DFT results

Experimentally, unstrained Ag2O3 (Fdd2) has a volume of 12.36 Å³/atom (diffraction). GGA-PBE gives disilver trioxide (space group #43) (+0.8% axial strain in the [001] direction) a mean atomic volume of 13.2 Å³ per atom.

LDA predicts that As3 In6 N1 P2 (space group #156) has a mean atomic volume of 24.5 Å³ per atom.

MACE-MPA-0 (machine-learned potential) predicts that La3 O6 Ti1 (space group #6) has a mean atomic volume of 15.4 Å³ per atom.

PET-OMAD-S (machine-learned potential) predicts that W5HfCN5 (space group P3m1) has a mean atomic volume of 10.5 Å³ per atom.